DFT results

formula & symmetry & method & formation energy from the elements [eV per atom] & expt. \\
\hline
C54-TiSi2 & - & PBEsol & -0.67 & formation enthalpy -170 kJ/mol (give or take 0.029, by high-temperature calorimetry) \\
scheelite-type NaIO4 & I41/a & PBE+D3 & -0.68 & formation enthalpy -429 kJ/mol (298 K) \\